First-principles data

## delafossite copper scandium oxide [R-3m, rhombohedral]
r2SCAN results
mean atomic volume: 12.7 Å3/atom
experiment: volume 12.75 Å³/atom (diffraction)

## CsCl-type cesium bromide, -1.6% (110) biaxial strain
HSE06 results
mean atomic volume: 40.6 Å3/atom